First-principles data

CeNiAl₂ (Cmcm) / PBEsol, at 300 K with vibrations / PBEsol volume at 300 K including vibrational effects 18.13 A^3/atom
Al (Fm-3m) / PBEsol, at 300 K with vibrations / PBEsol volume at 300 K including vibrational effects 16.53 A^3/atom; vs observed: volume 16.41 Å³/atom (diffraction)
full-Heusler Fe₂NbAl (Fm3̄m) / PBEsol, at 300 K with vibrations / PBEsol volume at 300 K including vibrational effects 12.61 A^3/atom
Au₂TiAl (Fm3̄m) / PBEsol, at 300 K with vibrations / PBEsol volume at 300 K including vibrational effects 16.43 A^3/atom
Au₂HfAl (Fm3̄m) / PBEsol, at 300 K with vibrations / PBEsol volume at 300 K including vibrational effects 17.70 A^3/atom
Heusler Pd₂HfAl / PBEsol, at 300 K with vibrations / PBEsol volume at 300 K including vibrational effects 16.24 A^3/atom